DFT results

When Fe₂PdSi (F4̄3m, #216) is calculated with DFT (r2SCAN), the volume per atom is 12.6 Å^3/atom. When RbCoO₂ (Cmce, #64) is calculated with r²SCAN+rVV10, the volume per atom is 16.7 Å^3/atom. When CdMnOF₂ (Cmcm, #63) is calculated with r²SCAN+U, the total magnetic moment per atom is 0.00 Bohr magnetons per atom. When rhombohedral P is calculated with DFT-PBE, the volume per atom is 16.1 Å^3/atom. As measured, P (Cmce) has a volume of 19.03 Å³/atom (293 K, diffraction). When K2UF6 (P-62m) is calculated with DFT (r2SCAN), the volume per atom is 15.3 Å^3/atom. Experiment gives it a volume of 15.49 Å³/atom (diffraction). We ran DFT-PBE on ThUTe₂ (P4/mmm, #123) and found that its D_calc is 10.92 g/cm3, its signed distance to the hull of all other phases (positive above) is 164 meV per atom, its cohesive energy is 5.09 eV per atom and its DOS at EF is 1.79 per eV per atom. When Ba₂SrIrO₆ (C2/m, #12) is calculated with DFT-PBE, the maximum magnetic moment on an individual atom is 1.10 μB, the magnetic polarization J is 0.00 T and the ferromagnetic stabilization energy relative to the lowest competing magnetic order is -59 meV per magnetic atom. We ran r²SCAN+U on MnSn₂O₆ (P4₂/mnm, #136) and found that its volume per atom is 11.1 Å^3/atom. We ran DFT (r2SCAN) on LuZrAl₂ (R3m, #160) and found that its maximum magnetic moment on an individual atom is 0.28 μB, its magnetic polarization J is 0.00 T, its absolute value of the spin polarization at EF is 0.0 % and its ferromagnetic stabilization energy relative to the lowest competing magnetic order is -2 meV per magnetic atom. When CsTlSn₂Se₆ (P1, #1) is calculated with r²SCAN+rVV10, the volume per atom is 32.2 Å^3/atom. When Li₃Mn₂(PO₄)₃ (P1̄, #2) is calculated with r²SCAN+U, the D_calc is 3.05 g/cm3 and the signed distance to the hull of all other phases (positive above) is 27 meV per atom. When Ta₂Ge (Pnma, #62) is calculated with DFT-PBE, the volume per atom is 17.1 Å^3/atom. When KCu6As3 (Cm) is calculated with PBEsol, Reuss's bound at 300 K, the BR (300 K, PBEsol) is 34 GPa. We ran DFT (r2SCAN) on Tl₂IBr (I4₁/amd, #141) and found that its volume per atom is 40.7 Å^3/atom. We ran DFT-PBE on BOI (P6₃/m, #176) and found that its volume per atom is 32.8 Å^3/atom. We ran DFT (r2SCAN) on ThNi₄Pt (Cmmm, #65) and found that its volume per atom is 14.6 Å^3/atom. When MgFe2O4 (Imma) is calculated with r²SCAN+U, the total magnetic moment per atom is 0.00 Bohr magnetons per atom. Experimentally, MgFe2O4 (spinel, Fd-3m) has a saturation moment per atom of 0.157 μB (extrapolated to 0 K). When Au₂Sn₂Bi (P6₃/mmc, #194) is calculated with DFT (r2SCAN), the volume per atom is 25.3 Å^3/atom. We ran hybrid DFT (HSE06) on CaSiN₂ (I4̄2d, #122) and found that its calculated minimum direct energy gap is 5.56 eV and its D_calc is 3.33 g/cm3. In the lab, CaSiN2 (orthorhombic, Pbca) shows an optical gap of 4.16 eV (powder, diffuse reflection spectrum). When layered LiCoO2 (R-3m) is calculated with DFT (r2SCAN), the oxidative stability limit versus lithium is 3.52 V, the onset voltage of reduction relative to lithium is 1.63 V, the Li capacity of the first oxidation step is 55 mAh/g and the Li capacity of the first reduction step is 822 mAh/g. We ran hybrid DFT (HSE06) on Ba₂RuH₆ (Fm3̄m, #225) and found that its calculated minimum direct energy gap is 3.45 eV and its D_calc is 4.93 g/cm3. We ran DFT (r2SCAN) on NaTiH₄ (P6̄, #174) and found that its volume per atom is 8.1 Å^3/atom. When RbLi(NO₃)₂ (Cm, #8) is calculated with DFT (r2SCAN), the D_calc is 2.57 g/cm3 and the signed distance to the hull of all other phases (positive above) is 35 meV per atom. We ran r²SCAN+U on BeCoF₅ (C2/c, #15) and found that its formation energy per atom is -2.70 eV per atom.